[r²SCAN] Y10NiAl3 [P6_3/mmc]: calculated density = 4.44 g/cc, decomposition energy ΔE_d (compound minus competing phases) = 4 meV per atom, energy of cohesion = 4.34 eV per atom, DOS(E_F) = 0.72 per eV per atom
[r2SCAN+DMFT at 600 K, paramagnetic] LiNiO2 [C2/m]: largest instantaneous local magnetic moment along one axis from DMFT = 1.31 Bohr magnetons, largest long-time local moment (z component, paramagnetic DMFT) = 0.95 Bohr magnetons, paramagnetic DFT+DMFT gap = 0.0 eV; vs expt.: LiNiO2 (R-3m): band gap = 0.4 eV (powder)
[HSE06] YCrTeO6 [P-31c]: theoretical lowest direct bandgap = 4.64 eV, theoretical E_g (with SOC) = 4.49 eV
[r²SCAN] K2Te3 [Pnma], element: Te: average screening-induced shift of the tellurium 3d5/2 level = 0.79 eV
[r²SCAN] CoNi3Si4 [Pm]: volume = 11.8 Å³/atom
[r²SCAN] CaAgPO4 [Cmcm]: G = 42 GPa, E = 112 GPa
[r²SCAN] half-Heusler ScPdBi [F-43m], (100) face: surface energy per unit area = 1.09 J/m²
[r2SCAN+U] PrMnO4 [I4_1/amd]: calculated density = 4.93 g/cc, decomposition energy ΔE_d (compound minus competing phases) = 52 meV per atom